Simulation summary

* MoReTe$_{4}$ (P$\bar{6}$m2): SCAN (remark: doubtful: it includes the strain energy of another functional's geometry) formation energy -0.02 eV atom⁻¹
* Ti$_{2}$PtAg (P4/mmm): SCAN (remark: doubtful: it includes the strain energy of another functional's geometry) formation energy -0.56 eV atom⁻¹
* indium(III) antimonide (InSb) (P$\bar{6}$m2): MACE-MPA-0 (machine-learned potential) formation energy 0.11 eV atom⁻¹ [measured: InSb (F-43m): formation enthalpy = -30.5 kJ/mol]
* V2WRe (Fm-3m): PET-OMat-S (machine-learned potential) formation energy -0.24 eV atom⁻¹
* ScGaAl$_{2}$O$_{6}$ (R3): MACE-MPA-0 (machine-learned potential) formation energy -2.95 eV atom⁻¹
* cubic perovskite BaMoO3 (Pm-3m): RPBE formation energy -2.42 eV atom⁻¹ [measured: formation enthalpy = -1234 kJ/mol]
* Bi2Os2O7 (Fd-3m): r²SCAN formation energy -1.14 eV atom⁻¹
* In2Ga2P3Sb (Cmm2): GGA-PBEsol formation energy -0.18 eV atom⁻¹
* As$_{8}$Se$_{9}$ (R$\bar{3}$m): MACE-MPA-0 (machine-learned potential) (remark: doubtful: it includes the strain energy of another functional's geometry) formation energy -0.06 eV atom⁻¹
* ReSTe (R3m): PBE+D3(BJ) formation energy -0.10 eV atom⁻¹
* KGeVO4 (Pna21): PBE+U formation energy -2.25 eV atom⁻¹
* lanthanum nickel borocarbide (LaNi$_{2}$B$_{2}$C) (I4/mmm): RPBE (remark: doubtful: it includes the strain energy of another functional's geometry) formation energy -0.43 eV atom⁻¹
* SrTiNi2P2 (R3m): PET-OMat-S (machine-learned potential) formation energy -0.74 eV atom⁻¹
* IrCu$_{2}$ (I4/mmm): r²SCAN (remark: doubtful: it includes the strain energy of another functional's geometry) formation energy 0.14 eV atom⁻¹
* ordered Al$_{0.5}$Ga$_{0.5}$Bi (P4/mmm): PET-OMAD-S (machine-learned potential) formation energy 0.16 eV atom⁻¹
* alpha-ruthenium tetraphosphide: GGA-PBE formation energy -0.45 eV atom⁻¹
* Y3Sc4N7 (C2/m), C2/m order with 48% unlike pairs: r²SCAN formation energy -2.08 eV atom⁻¹
* ordered Sn$_{0.2}$Ge$_{0.2}$Si$_{0.6}$ (Cm): vdW-DF-cx (remark: doubtful: it includes the strain energy of another functional's geometry) formation energy 0.09 eV atom⁻¹
* Ti$_{2}$NbVSi$_{4}$ (Pmmm): GGA-PBE formation energy -0.42 eV atom⁻¹
* ordered Sn$_{0.5}$Si$_{0.5}$WO$_{4}$ (Imm2): GGA-PBEsol formation energy -1.94 eV atom⁻¹
* Mn$_{2}$FePd (P4/mmm): SevenNet-l3i5 (machine-learned potential) formation energy -0.05 eV atom⁻¹
* TaSiC2 (P3m1), P3m1 order with 25% unlike pairs: PET-OMat-S (machine-learned potential) formation energy -0.01 eV atom⁻¹
* KAuO2 (P-3m1): GGA-PBE (remark: doubtful: it includes the strain energy of another functional's geometry) formation energy -0.39 eV atom⁻¹
* La$_{2}$Co$_{2}$GaAs (Imm2): GGA-PBEsol formation energy -0.61 eV atom⁻¹
* ScGaO$_{3}$ (Pnma): rSCAN (remark: doubtful: it includes the strain energy of another functional's geometry) formation energy -2.97 eV atom⁻¹
* CuZnAlAs$_{2}$ (Pmmm): GGA-PBE formation energy 0.15 eV atom⁻¹
* YInN$_{2}$ (P3m1): GGA-PBEsol formation energy -0.88 eV atom⁻¹
* Na$_{3}$Cu$_{5}$O$_{4}$ (Cm): GGA-PBEsol formation energy -0.76 eV atom⁻¹
* hexagonal tungsten disilicide (P6$_{2}$22): GGA-PBEsol formation energy -0.38 eV atom⁻¹ [measured: WSi2 (C11 tetragonal, I4/mmm): formation enthalpy = -22 kcal/mol]
* ordered PdGe$_{0.5}$Si$_{0.5}$ (P2$_{1}$): DFT-LDA (remark: doubtful: it includes the strain energy of another functional's geometry) formation energy -0.38 eV atom⁻¹
* PrFe$_{3}$Ge$_{2}$ (P6/mmm): GGA-PBE formation energy -0.28 eV atom⁻¹
* Al$_{3}$PAsSb (P3m1): MACE-MPA-0 (machine-learned potential) formation energy -0.37 eV atom⁻¹